Computed values

[r²SCAN+rVV10] Hf₂ZrCo₄Ge₂Si₂ (space group Immm, No. 71): average volume per atom = 14.0 Å³ per atom
[rev-vdW-DF2] Mo₃S₄Se₂ (space group Cm, No. 8), +1.5% equibiaxial strain in (001): average volume per atom = 19.0 Å³ per atom
[PET-MAD-S 1.6 (machine-learned potential)] CsNa₂CdF₅ (space group Immm, No. 71): average volume per atom = 16.6 Å³ per atom
[r2SCAN] lead(II) sulfide (PbS) (space group Amm2, No. 38), +1.5% equibiaxial strain in (001): average volume per atom = 31.3 Å³ per atom; vs observed: unstrained PbS (Fm-3m): volume 26.15 Å³/atom (diffraction)
[HSE06] Y₂IrCo₃ (space group R-3m, No. 166): average volume per atom = 16.9 Å³ per atom
[r2SCAN] InB₄P₄Sb (space group Imm2, No. 44): average volume per atom = 15.2 Å³ per atom
[PET-OMAD-S (machine-learned potential)] ZnPbTe2 (space group P4/mmm): average volume per atom = 28.6 Å³ per atom
[PET-OMat-S (machine-learned potential)] C15 HfMo₂: average volume per atom = 18.1 Å³ per atom; vs observed: volume 17.93 Å³/atom (diffraction)
[BEEF-vdW] Mg2SnHg2S5 (space group R3m), at 8 GPa: average volume per atom = 19.2 Å³ per atom
[PET-MAD-S 1.6 (machine-learned potential)] Mg₃Pd₄Sn₂ (space group P-3m1, No. 164): average volume per atom = 17.0 Å³ per atom
[HSE06] ordered HfIn₀.₈Al₀.₂ (space group P4/mmm, No. 123): average volume per atom = 20.9 Å³ per atom
[r²SCAN+D3(BJ)-ATM] C₅H₁₁NO₅ (space group Cc, No. 9), at p = 4 GPa: average volume per atom = 7.1 Å³ per atom; vs observed: C5H11NO5 (Cc) at ambient pressure: volume 8.36 Å³/atom (122 K, diffraction)